Fe2Co9Pd (space group P3m1), -2% uniaxial strain along [0001]
functional: PBEsol
unit cell dimension a: 2.511 Å
lattice parameter c: 23.77 Å
D_calc: 9.579 g/cm³
avg. NN distance rNN: 2.420 Å
minimum first-shell distance around Pd: 2.511 Å
longest Pd–neighbour distance in the first coordination sphere: 2.622 Å

Rh5VNb4 (space group #123)
functional: r2SCAN
unit cell dimension a: 2.831 Å
lattice parameter c: 18.97 Å
D_calc: 10.24 g/cm³
avg. NN distance rNN: 2.728 Å
minimum first-shell distance around V: 2.595 Å
longest V–neighbour distance in the first coordination sphere: 2.831 Å

tetragonal SrZrO3 (space group I4/mcm)
functional: HSE06
unit cell dimension a: 5.769 Å
lattice parameter c: 8.334 Å
D_calc: 5.432 g/cm³
avg. NN distance rNN: 2.193 Å
lab value: a = 5.85, c = 8.295 Å (tetragonal, high-temperature form, above 900 C), density 5.3 g/cm³ (tetragonal perovskite, 1173 K, theoretical density)

AlPt7 (space group #225), at 4 GPa
functional: r2SCAN
unit cell dimension a: 7.800 Å
D_calc: 19.49 g/cm³
avg. NN distance rNN: 2.758 Å
minimum first-shell distance around Pt: 2.758 Å
longest Pt–neighbour distance in the first coordination sphere: 2.758 Å
relative volume variation: -1.484 %

CuLa4O7 (space group #12)
functional: r2SCAN
unit cell dimension a: 13.34 Å
lattice constant b: 4.050 Å
lattice parameter c: 9.205 Å
D_calc: 6.685 g/cm³
avg. NN distance rNN: 2.200 Å
conventional-cell β: 133.1 °

CuFe2Zr3 (space group #65), +1% biaxial strain in the (001) plane
functional: r2SCAN
unit cell dimension a: 4.588 Å
lattice constant b: 13.71 Å
lattice parameter c: 3.132 Å
D_calc: 7.566 g/cm³
avg. NN distance rNN: 2.737 Å
minimum first-shell distance around Cu: 2.777 Å

C6H18BGaO (space group #14), at 1 GPa
functional: HSE06+D3
unit cell dimension a: 10.85 Å
lattice constant b: 7.396 Å
lattice parameter c: 11.90 Å
D_calc: 1.453 g/cm³
avg. NN distance rNN: 1.154 Å
minimum first-shell distance around O: 1.448 Å
lab value: C6H18BGaO (P21/c): a = 11.531, b = 7.647, c = 12.552 Å (single crystal, 190 K, single-crystal X-ray diffraction, on the paper's own axes)

SnHgCu2Te4 (space group #121), +1.2% uniaxial strain along [001]
functional: r2SCAN
unit cell dimension a: 6.230 Å
lattice parameter c: 12.52 Å
D_calc: 6.540 g/cm³
avg. NN distance rNN: 2.646 Å
minimum first-shell distance around Sn: 2.813 Å
longest Sn–neighbour distance in the first coordination sphere: 2.813 Å
lab value: unstrained SnHgCu2Te4 (tetragonal, I-42m): a = 6.191 Å, density 6.66 g/cm³ (directly measured density)

Sn2VTiS8 (space group #164), -3.6% biaxial strain in the (0001) plane
functional: rVV10
unit cell dimension a: 3.450 Å
lattice parameter c: 23.69 Å
D_calc: 4.031 g/cm³
avg. NN distance rNN: 2.489 Å
minimum first-shell distance around V: 2.420 Å
longest V–neighbour distance in the first coordination sphere: 2.420 Å

In4Ga2AlAs7 (space group C2), -0.8% biaxial strain in the (001) plane
functional: HSE06
unit cell dimension a: 13.15 Å
lattice constant b: 5.869 Å
lattice parameter c: 9.400 Å
D_calc: 5.320 g/cm³
avg. NN distance rNN: 2.506 Å
minimum first-shell distance around In: 2.618 Å

Ba6SSe3Te2 (space group C2/m)
functional: HSE06
unit cell dimension a: 20.76 Å
lattice constant b: 4.754 Å
lattice parameter c: 9.543 Å
D_calc: 4.885 g/cm³
avg. NN distance rNN: 3.310 Å
conventional-cell β: 103.3 °

Th3P4-type U3Sb4, +0.8% biaxial strain in the (111) plane
functional: PBEsol
unit cell dimension a: 8.980 Å
D_calc: 11.02 g/cm³
avg. NN distance rNN: 3.063 Å
minimum first-shell distance around U: 3.062 Å
longest U–neighbour distance in the first coordination sphere: 3.162 Å
relative change in the (111) interplanar spacing: -0.717 %
lab value: unstrained U3Sb4 (Th3P4 type, I-43d): a = 9.11 Å (x-ray diffraction)

ZrTi3Se12 (space group Cm), -1% uniaxial strain along [100]
functional: HSE06+D3
unit cell dimension a: 10.50 Å
lattice constant b: 7.187 Å
lattice parameter c: 10.20 Å
D_calc: 5.553 g/cm³
avg. NN distance rNN: 2.456 Å
minimum first-shell distance around Zr: 2.679 Å

GeBi2Se4 (space group #166), +0.8% biaxial strain in the (0001) plane
functional: PBEsol
unit cell dimension a: 3.890 Å
lattice parameter c: 39.70 Å
D_calc: 7.724 g/cm³
avg. NN distance rNN: 2.788 Å
minimum first-shell distance around Se: 2.685 Å
longest Se–neighbour distance in the first coordination sphere: 2.995 Å

Pt2MnZr (space group #47), -1% biaxial strain in the (001) plane
functional: PBEsol
remark: not the ground state
unit cell dimension a: 3.955 Å
lattice constant b: 3.923 Å
lattice parameter c: 3.933 Å
D_calc: 14.59 g/cm³
avg. NN distance rNN: 2.778 Å
minimum first-shell distance around Zr: 2.778 Å

1T-PdSe2 (space group P-3m1), -1.2% uniaxial strain along [0001]
functional: r2SCAN
unit cell dimension a: 3.766 Å
lattice parameter c: 4.971 Å
D_calc: 7.189 g/cm³
avg. NN distance rNN: 2.528 Å
minimum first-shell distance around Se: 2.528 Å
longest Se–neighbour distance in the first coordination sphere: 2.528 Å
lab value: unstrained PdSe2 (distorted pyrite-type orthorhombic, Pbca): density 6.77 g/cm³

Ni3Hf2Si4 (space group #164)
functional: r2SCAN
unit cell dimension a: 3.824 Å
lattice parameter c: 10.72 Å
D_calc: 7.889 g/cm³
avg. NN distance rNN: 2.329 Å

WC-type ZrTe, -3% uniaxial strain along [1-100]
functional: r2SCAN
unit cell dimension a: 3.730 Å
lattice parameter c: 3.901 Å
D_calc: 7.585 g/cm³
avg. NN distance rNN: 2.910 Å
minimum first-shell distance around Te: 2.910 Å
longest Te–neighbour distance in the first coordination sphere: 2.927 Å
lab value: unstrained ZrTe (P-6m2): a = 3.763, c = 3.862 Å (diffraction)

SrWF6 (space group P312)
functional: PBEsol
unit cell dimension a: 5.461 Å
lattice parameter c: 5.304 Å
D_calc: 4.672 g/cm³
avg. NN distance rNN: 2.026 Å
shortest W–X distance (X any atom): 1.971 Å

TiHfLi4Na4O8 (space group #2)
functional: r2SCAN
unit cell dimension a: 5.638 Å
lattice constant b: 6.256 Å
lattice parameter c: 6.260 Å
D_calc: 3.857 g/cm³
avg. NN distance rNN: 2.014 Å
minimum first-shell distance around Ti: 1.949 Å

Al5Ni3Pt2 (space group #10), -1.2% uniaxial strain along [001]
functional: r2SCAN
unit cell dimension a: 6.512 Å
lattice constant b: 3.025 Å
lattice parameter c: 6.491 Å
D_calc: 9.105 g/cm³
avg. NN distance rNN: 2.515 Å
minimum first-shell distance around Pt: 2.584 Å

In2Al4As5Bi (space group #156), -1.5% biaxial strain in the (0001) plane
functional: HSE06
unit cell dimension a: 4.115 Å
lattice parameter c: 20.84 Å
D_calc: 5.006 g/cm³
avg. NN distance rNN: 2.503 Å
minimum first-shell distance around Bi: 2.631 Å
longest Bi–neighbour distance in the first coordination sphere: 2.724 Å

SrP6 (space group #70), at 2 GPa
functional: PBEsol
unit cell dimension a: 5.116 Å
lattice constant b: 10.77 Å
lattice parameter c: 19.21 Å
D_calc: 3.431 g/cm³
avg. NN distance rNN: 2.363 Å
minimum first-shell distance around Sr: 2.971 Å

C20H16Br4FeS8Se8 (space group #2), -1% uniaxial strain along [010]
functional: rVV10
unit cell dimension a: 6.633 Å
lattice constant b: 8.041 Å
lattice parameter c: 33.34 Å
D_calc: 2.848 g/cm³
avg. NN distance rNN: 1.474 Å
minimum first-shell distance around H: 1.091 Å

Mo (space group Fm-3m)
functional: r2SCAN
unit cell dimension a: 3.992 Å
D_calc: 10.02 g/cm³
avg. NN distance rNN: 2.823 Å
lab value: Mo (bcc, Im-3m): density 10.2 g/cm³ (298 K)

RuGaCl6 (space group R-3)
functional: HSE06
unit cell dimension a: 6.021 Å
lattice parameter c: 16.05 Å
D_calc: 3.791 g/cm³
avg. NN distance rNN: 2.371 Å
minimum first-shell distance around Ga: 2.394 Å
longest Ga–neighbour distance in the first coordination sphere: 2.394 Å

CS14 (space group #166), at 2 GPa
functional: HSE06+D3
unit cell dimension a: 10.44 Å
lattice parameter c: 11.10 Å
D_calc: 2.190 g/cm³
avg. NN distance rNN: 1.933 Å
minimum first-shell distance around S: 1.541 Å
longest S–neighbour distance in the first coordination sphere: 2.031 Å
lab value: CS14 (R-3m) at ambient pressure: a = 10.668, c = 11.551 Å (diffraction)

Ta6WMo (space group I4/mmm), -0.5% biaxial strain in the (110) plane
functional: r2SCAN
unit cell dimension a: 4.605 Å
lattice parameter c: 13.09 Å
D_calc: 16.34 g/cm³
avg. NN distance rNN: 2.805 Å
minimum first-shell distance around Mo: 2.789 Å
longest Mo–neighbour distance in the first coordination sphere: 2.789 Å

RuNb11 (space group #71)
functional: r2SCAN
unit cell dimension a: 4.671 Å
lattice constant b: 6.556 Å
lattice parameter c: 13.72 Å
D_calc: 8.877 g/cm³
avg. NN distance rNN: 2.787 Å
minimum first-shell distance around Nb: 2.767 Å

Sc6O (space group #162)
functional: r2SCAN
unit cell dimension a: 5.712 Å
lattice parameter c: 5.227 Å
D_calc: 3.213 g/cm³
avg. NN distance rNN: 2.248 Å

C4H12Br4FeP (space group #216), at 1.5 GPa
functional: r2SCAN+D3(BJ)
unit cell dimension a: 10.57 Å
D_calc: 2.624 g/cm³
avg. NN distance rNN: 1.402 Å
minimum first-shell distance around Fe: 2.327 Å
longest Fe–neighbour distance in the first coordination sphere: 2.327 Å
relative volume variation: -11.22 %

C18H10Cl2N2O4 (space group P21/c)
functional: r2SCAN+D3(BJ)
unit cell dimension a: 12.08 Å
lattice parameter c: 17.48 Å
D_calc: 1.791 g/cm³
avg. NN distance rNN: 1.201 Å
conventional-cell β: 114.0 °